DFT results

According to DFT-r2SCAN, Al substituting for Cd in CdHgZn2S4 [Pm] (1 in 4) has a lattice constant a of 6.844 Å, a b of 3.970 Å, a c lattice constant of 6.976 Å, a doped-site bond distance d$_{avg}$, averaged over the 4 nearest neighbours of 2.285 Å and an atomic volume change ΔΩ/Ω$_{0}$ of -0.466 %.

At the DFT-HSE06 level, ZrIrCoZn [F$\bar{4}$3m, #216] (remark: doubtful: it includes the strain energy of another functional's geometry) shows an E$_{f}$ of -0.47 eV per atom.

At the PET-OMat-S (machine-learned potential) level, ZnCuCr$_{4}$Se$_{8}$ [F$\bar{4}$3m, #216] shows an atomic volume of 20.7 A^3/atom.

At the r2SCAN+D3(BJ)-ATM level, a neutral phosphorus monovacancy (site 4 of 4) in InGa$_{6}$P$_{7}$ [Imm2, #44] (28-atom supercell, elemental reference states) shows a formation energy of 3.05 eV.

According to r2SCAN+rVV10, the (0 0 1) surface of V$_{10}$Mn [C2/m, #12] (4.9 Å thick film) (remark: doubtful) has a net magnetic moment μ of 0.66 μB per atom.

At the HSE12s level, lithium incorporated on the scandium sublattice in rock salt ScS [Fm$\bar{3}$m, #225] (with 25% lithium) shows a density of states N(E) averaged over approximately E$_{F}$ ± 0.4 eV of 0.211 states/eV per atom.

At the HSEsol level, a neutral Sb-on-Pd antisite (site 2 of 2) in Pd6InSb [P-6m2] (24-atom cell) shows a density of states N(E) averaged over approximately E$_{F}$ ± 0.4 eV of 0.356 states/eV per atom.

At the DFT (LDA) level, Sr$_{3}$TaNbO$_{8}$ [R3m, #160] (remark: doubtful) shows a hole eff. mass (directional harmonic avg.) of 2.153 m_e.

At the DFT (LDA) level, the (10$\bar{1}$1) surface of La2O3-type U$_{2}$N$_{3}$ (8.3 Å thick film) (remark: doubtful: it includes the strain energy of another functional's geometry) shows an E$_{surf}$ of 1.62 J m⁻².

According to r2SCAN+rVV10, the (1 0 1) surface of Ti$_{5}$Ru$_{4}$Zn [P4/mmm, #123] (9.0 Å thick film) has a density of states N(E) averaged over approximately E$_{F}$ ± 0.2 eV of 0.537 states/eV per atom.

At the DFT-r2SCAN level, Nb2WRh3Al6 [Cmmm] shows a density of 7.928 g/cm3, an average nearest-neighbor distance of 2.611 Å, a lattice constant a of 4.129 Å, a b of 12.38 Å, a c lattice constant of 6.883 Å and an avg. distance from Nb to its 12 NNs of 2.868 Å.

According to HSE06+D3(BJ), an ultrathin sheet of PtTe$_{2}$ [P6$_{3}$mc, #186] (3-layer stack) (remark: doubtful) has a work function Φ of 4.30 eV. In the lab, PtTe2 (1T, P-3m1) shows a work function of 4.65 eV (single crystal, (001) face, ultraviolet photoelectron spectroscopy).

At the DFT-HSE06 level, La$_{3}$SmN$_{4}$ [Pm$\bar{3}$m, #221] (remark: doubtful: the run may have ended in a false, metastable or unconverged electronic or spin state) shows a calculated band gap of 0.00 eV.

According to DFT-PBEsol, Sc$_{2}$CrH$_{6}$ [Fm$\bar{3}$m, #225] has a calculated direct band gap of 0.622 eV.

According to DFT-PBEsol, Co2IrNi3GeSi5 [Pmm2] has an atomic volume of 11.8 A^3/atom.

According to DFT-r2SCAN, platinum incorporated on the palladium sublattice in SrPdZnGe$_{2}$ [I$\bar{4}$m2, #119] (sublattice concentration 1/5) has a lattice constant a of 4.315 Å, a c lattice constant of 10.61 Å, a doped-site bond distance d$_{avg}$, averaged over the 4 nearest neighbours of 2.532 Å and an atomic volume change ΔΩ/Ω$_{0}$ of -0.012 %.

According to MS-B86bl, the (1 1 0) surface of LaYCu$_{2}$ [Fm$\bar{3}$m, #225] (12.4 Å thick film) has a density of states N(E) averaged over approximately E$_{F}$ ± 0.2 eV of 0.875 states/eV per atom.

According to DFT-PBEsol, Hf$_{3}$TiV$_{2}$Si$_{4}$Ge$_{2}$ [Pmm2, #25] (remark: doubtful: the cell and its end members may not have kept one structure) has a formation energy referenced to the Cmmm phases of Ti$_{2}$VSi$_{2}$Ge and Hf$_{2}$VSi$_{2}$Ge of 8.844 meV atom⁻¹.

According to BLYP, TiZrCN [R3m, #160] has a density of states N(E) averaged over approximately E$_{F}$ ± 0.4 eV of 0.309 states/eV per atom.

At the DFT (LDA) level, Co substituting for V in Rb2LiVF6 [Fm-3m] (1 in 4) shows a cell spin magnetic moment of 8.512 μ_B and a largest atomic spin magnetic moment of 2.749 μ_B.

According to DFT-PBEsol, Sc3AsSe2 [C2/m] has a K$_{0}$ of 90 GPa.

According to DFT-r2SCAN, TaNb$_{3}$Pd$_{8}$ [Immm, #71] has a K$_{0}$ of 212 GPa.

At the DFT-HSE06 level, Zr$_{10}$Ga$_{3}$Bi$_{3}$ [P$\bar{6}$2m, #189] shows an elastic tensor component C$_{33}$ of 218.3 GPa, an elastic tensor component C$_{44}$ of 56.75 GPa and a Poisson's ratio ν$_{H}$ in the Hill approximation of 0.271.

At the HSE03 level, Sr$_{2}$CaIr [Pnma, #62] shows a density of states N(E) averaged over approximately E$_{F}$ ± 0.4 eV of 0.474 states/eV per atom.